We ran PET-OMat-S+D3(BJ) (machine-learned potential) on PNO (space group P3₂) and found that its volume is 11.2 Å³/atom.

We ran DFT (PBEsol) on rock-salt TiN (space group Fm-3m) (+2% biaxial strain in the (111) plane) and found that its volume is 9.5 Å³/atom. As measured, unstrained TiN (Fm-3m) has a volume of 9.51 Å³/atom (diffraction).

When Nb₃W₂Al (space group P4/mmm) is calculated with HISS, the volume is 16.7 Å³/atom.

We ran hybrid DFT (HSE06) on Zr₅Mo (space group Cmmm) and found that its volume is 21.9 Å³/atom.

When K3RbBeAs2 (space group R3m) is calculated with SevenNet-0 (machine-learned potential), the volume is 36.5 Å³/atom.

When CaGaN (space group P4/nmm) is calculated with DFT (r2SCAN), the volume is 16.0 Å³/atom. Measurements on it find a volume of 16.05 Å³/atom (diffraction).

When Cs2LiAlCl6 (space group Fm-3m) is calculated with DFT (r2SCAN), the volume is 25.7 Å³/atom.

When β-V₂O₅ (+1.2% [100] uniaxial strain) is calculated with DFT-LDA, the volume is 10.9 Å³/atom. As measured, unstrained V2O5 (Pmmn) has a volume of 12.80 Å³/atom (292 K, diffraction).

We ran rev-vdW-DF2 on AuPS₂ (space group Cm) and found that its volume is 21.8 Å³/atom.

We ran hybrid DFT (HSE06) on ordered Mg₀.₅Zn₀.₅Zr₀.₅Ti₀.₅N₂ (space group P2/m) and found that its volume is 10.5 Å³/atom.

When Hg₂AlBiO₆ (space group R3) is calculated with hybrid DFT (HSE06), the volume is 13.0 Å³/atom.

When CaAgIn₅ (space group P4/mmm) is calculated with r²SCAN+SOC, the volume is 25.0 Å³/atom.

We ran MACE-MPA-0 (machine-learned potential) on LaYTl₂S₄ (space group P2/m) (+1.6% biaxial strain parallel to (001)) and found that its volume is 28.8 Å³/atom.

We ran r²SCAN+D3(BJ) on Na2CdTiO4 (space group I-4) and found that its volume is 14.7 Å³/atom.

We ran DFT (PBEsol) on LiNaGeF₆ (space group P312) and found that its volume is 12.2 Å³/atom.

When MgPb₇SSe₇ (space group P3m1) is calculated with DFT (PBEsol), the volume is 33.4 Å³/atom.

When AlP (space group P42/mnm) is calculated with PET-OMat-S (machine-learned potential), the volume is 21.9 Å³/atom.

We ran r²SCAN+rVV10 on orthorhombic SnSe (space group Pnma) (-1.6% [100] uniaxial strain) and found that its volume is 27.1 Å³/atom. As measured, unstrained SnSe (Fm-3m) has a volume of 27.27 Å³/atom (diffraction).

We ran BEEF-vdW on MoRuIrSi₃ (space group Pmm2) and found that its volume is 16.1 Å³/atom.

We ran DFT (r2SCAN) on 4H-ZnS (space group P63mc) (at 7.5 GPa) and found that its volume is 18.0 Å³/atom. As measured, ZnS (4-layer polytype, P63mc) at ambient pressure has a volume of 19.81 Å³/atom (diffraction).

When AgCd₂InS₄ (space group I4̄2m) (-4.5% biaxial strain parallel to (001)) is calculated with DFT (PBEsol), the volume is 23.6 Å³/atom.

We ran MACE-MPA-0+D3(BJ) (machine-learned potential) on Ba₂CN₂BrI (space group Cm) (under an applied pressure of 3 GPa) (remark: doubtful: it relaxed to a cell whose proportions differ from the given one's by over 8%) and found that its volume is 26.2 Å³/atom.

When NbVMn₂ (space group Cmmm) is calculated with hybrid DFT (HSE06), the volume is 12.8 Å³/atom.

We ran DFT (r2SCAN) on Sn2PbSi5 (space group P-42m) (-0.75% uniaxial strain along [001]) and found that its volume is 25.7 Å³/atom.

When CaIn₂Se₄ (space group I422) is calculated with WC, the volume is 26.7 Å³/atom.

When K2MgGeSe4 (space group I-42m) is calculated with SevenNet-0 (machine-learned potential), the volume is 28.4 Å³/atom.

We ran PET-OMat-S+D3(BJ) (machine-learned potential) on CBrN (space group Pmmn) (under an applied pressure of 8 GPa) and found that its volume is 15.7 Å³/atom.

We ran HSE03+SOC on Ta₃N₅ (space group Cmcm) and found that its volume is 12.7 Å³/atom. As measured, it has a volume of 12.73 Å³/atom (diffraction).

When MgAlIn₂ (space group F222) is calculated with TM, the volume is 21.2 Å³/atom.

We ran Stillinger-Weber (force field) on ordered Cd₀.₂₅Hg₀.₇₅Se₀.₂₅Te₀.₇₅ (space group Amm2) and found that its volume is 32.2 Å³/atom.

When Rb2Li2SnO4 (space group C2/m) is calculated with SevenNet-l3i5+D3(BJ) (machine-learned potential), the volume is 13.7 Å³/atom.

We ran PET-OMAD-S+D3(BJ) (machine-learned potential) on ordered K₀.₅Na₀.₅CuTe (space group C2/m) and found that its volume is 23.4 Å³/atom.